Simulation summary

PBEsol predicts that CdHgS2 (space group P3m1) (+1.5% biaxial strain in the (0001) plane, other dimensions held) has a lowest optical phonon at the zone centre (negative if imaginary) of 33.84 cm⁻¹. PBEsol+D3 predicts that Nowotny–Juza lithium zinc nitride has a Poisson's ratio (Hill average) of 0.193, a longitudinal speed of sound in a polycrystal of 6.438 km/s, a transverse speed of sound in a polycrystal of 3.972 km/s and an elastic Debye temperature of 619.8 K. PBEsol predicts that Zr6CoAl2 (space group P-62m) (+1.5% uniaxial strain along [11-20]) has a volume of 19.6 Å³ per atom. PBE0@PBE predicts that fluorite calcium fluoride (-1% uniaxial strain along [001]) has a calculated smallest direct gap of 10.26 eV. In experiments on unstrained CaF2 (Fm-3m), the smallest direct gap is 12.1 eV (far-UV reflectance). PBE predicts that GeSi3O8 (space group P2/m) has a calculated smallest direct gap of 3.516 eV. PBEsol predicts that In4Al2N3As3 (space group Pmm2) (-3% biaxial strain in the (001) plane, other dimensions held) has a mean distance to the nearest neighbour of 2.184 Å, a shortest distance from As to its first shell of neighbours of 2.373 Å and a longest distance from As to its first shell of neighbours of 2.556 Å. r2SCAN predicts that HfTiN2 (space group P4/mmm) (-0.8% uniaxial strain along [110]) (remark: without LO-TO splitting) has a highest zone-center phonon of 589 cm⁻¹. r2SCAN predicts that ZrTaCo6Al4 (space group Pmm2) has a calculated band gap of 0.00 eV. PBE gives YLuO3 (space group P3m1) an electron effective mass of 0.45 electron masses. PET-OMat-S (machine-learned potential) gives B2NP (space group P3m1) a bulk modulus of 210 GPa. HSE06 predicts that a freestanding sheet of CdMnCl4 (-2% uniaxial strain in its plane, at right angles to a shortest lattice vector) has an electron affinity of 3.08 eV. PBE+D4 gives CdZn4Te5 (space group I-4m2) a calculated band gap of 0.89 eV. PW91 gives cubic barium fluoride (space group Fm-3m) (-3% biaxial strain in the (110) plane) a volume of 19.7 Å³ per atom. In experiments on unstrained BaF2 (Fm-3m), the volume is 19.86 Å³/atom (diffraction). LDA gives a sheet of AlBP2 a mean in-plane Young's modulus of the sheet of 86.13 N/m. r2SCAN predicts that ScAlO3 (scandium aluminate) (space group R-3) (remark: without LO-TO splitting) has a highest zone-center phonon of 709 cm⁻¹. PET-OMat-S+D3(BJ) (machine-learned potential) gives BaSrTi2O6 (space group R3m) (-2% biaxial strain in the (0001) plane) a volume of 12.2 Å³ per atom. HSE06 predicts that a freestanding sheet of NiPO3 (on the lattice of TiPO3) has a largest spin moment on one atom of 1.728 μB. GW (G0W0@PBE) predicts that ZrSSe (space group P3m1) has a calculated smallest direct gap of 1.962 eV. r2SCAN gives NbW2MoS8 (space group Pmm2) a density of states within about 0.4 eV of the Fermi level of 0.222 states/eV per atom. MACE-MPA-0 (machine-learned potential) predicts that AlB2 (aluminum diboride) (space group P6/mmm) (remark: without LO-TO splitting) has a highest zone-center phonon of 638 cm⁻¹. Measurements on it find a highest zone-centre phonon of 980 cm⁻¹ (hexagonal AlB2-type, Raman scattering). PET-OMAD-S (machine-learned potential) gives GaAl2P3 (space group Imm2) a formation energy of -0.51 eV per atom. HSE06 gives SrZrO3 (space group Pm-3m) (on the lattice of SrTiO3) a calculated smallest direct gap of 5.281 eV. PBEsol gives PtCrO2 (space group R-3m) (on the lattice of PtCoO2) (remark: doubtful) a density of states within about 0.2 eV of the Fermi level of 0.235 states/eV per atom and a mean Fermi velocity of 4.466 10⁵ m/s. r2SCAN gives Ag3Al5 (space group P4/mmm) (+1% biaxial strain in the (001) plane) a strain normal to the (001) plane of -0.644 %.